Computed values

formula	space group	system	theory	result	measured
Cs₂MgSiO₄	F-43m	temperature: 300	PET-OMAD, anharmonic (SCPH) (on a structure that the potential relaxed and DFT didn't)	lowest static frequency in the superlattice at 300 K by SCPH in a learned potential -14 cm⁻¹; static frequency of the softest mode that doubles the cell at 300 K by SCPH in a learned potential -8 cm⁻¹; anharmonicity σ at 300 K by SCPH in a learned potential 0.29; vibrational free energy at 300 K by SCPH in a learned potential 9.6 meV per atom; temperature from which it is stable by SCPH in a learned potential 340 K	-
YB₃O₆	C2	-	DFT (PBEsol)	formation energy -2.79 eV per atom	-
NaSb₃O₄I₂	P1	-	DFT (r2SCAN)	formation energy -1.26 eV per atom	-
BiOAt	R-3m	-	hybrid DFT (HSE06)	calculated least direct gap 2.13 eV	-
Ga2Te5	I4/m	-	r2SCAN+rVV10	hole mass in the heaviest direction 2.59 mₑ; holes' distance to the next band at their edge 0.57 eV; electrons' least distance to the next band, among the states near their edge 0.57 eV; holes' least distance to the next band, among the states near their edge 0.26 eV; mean mass of the heavier carrier 0.49 mₑ	-
Tl₂FeIF₄	P2₁/c	-	hybrid DFT (HSE06)	calculated least direct gap 1.59 eV	-
RbCrSe₂	R-3m	-	r2SCAN+rVV10, averaged at 300 K	mean hole mass 1.95 mₑ	-
Cs2ZrCl6	Fm-3m	-	hybrid DFT (HSE06)	calculated least direct gap 5.02 eV	Cs2ZrCl6 (Fm-3m): optical gap 4.77 eV (nanostructure, UV-visible absorption onset)